Formula & Space group & Method & Volume [Å³/atom] & measured \\
\hline
cadmium telluromolybdate & P-421m, no. 113 & vdW-DF-cx & 14 & volume = 14.05 Å³/atom (diffraction) \\
PbCl2-type thorium disulfide & - & OFR2 & 22 & volume = 22.29 Å³/atom (diffraction) \\